* Sn2GeSe3 [P3m1], ε_biax = +0.8% in the (11-20) plane: r²SCAN frequency of the lowest Γ-point optical mode (negative values denote imaginary frequencies) 42.89 cm⁻¹
* YCo4Ga [F-43m]: SevenNet-0 (machine-learned potential) formation energy -0.20 eV atom⁻¹
* CdSnAsSb [R3m]: r²SCAN cell volume per atom 31.7 Å³ per atom
* BaMg2Au2 [I4/mmm]: PBEsol (remark: without LO-TO splitting) highest phonon wavenumber at q = 0 (without LO–TO splitting) 258 cm⁻¹
* NiGaO3 [P63/mmc], +0.5% biaxial strain in the (11-20) plane: HSEsol cell volume per atom 9.5 Å³ per atom
* Rb2MgI4 [I4/mmm], constrained to the Cs2MgI4 lattice: ωB97X computed bandgap 7.89 eV
* VAu3Cu2 [P4/mmm]: r²SCAN (remark: not the ground state; doubtful) cell volume per atom 14.8 Å³ per atom
* YNi2Ga2C [P4/mmm]: r²SCAN+rVV10 density of states N(E) averaged over approximately EF ± 0.2 eV 0.398 states/eV per atom
* 2H-WSe2 [P63/mmc], -3% uniaxial strain along [0001]: GFN1-xTB (tight binding) computed minimum direct band gap 1.885 eV [measured: unstrained WSe2 (P63/mmc): smallest direct gap 1.62 eV (spectroscopic ellipsometry)]
* NbNi2Si2 [I4/mmm]: r²SCAN (remark: without LO-TO splitting) highest phonon wavenumber at q = 0 (without LO–TO splitting) 549 cm⁻¹
* InGa2PSb2 [I-4m2]: PET-OMat-S (machine-learned potential) isotropic average of the lattice thermal conductivity tensor at 300 K 7.218 W/(m K), phonon thermal conductivity perpendicular to the c-axis at 300 K 8.123 W/(m K), c-axis lattice thermal conductivity at 300 K 5.409 W/(m K), mean κ_lat of the monoisotopic crystal at T = 300 K 7.275 W/(m K)
* TaWMoC3 [R3]: HSE12s density of states N(E) averaged over approximately EF ± 0.2 eV 0.391 states/eV per atom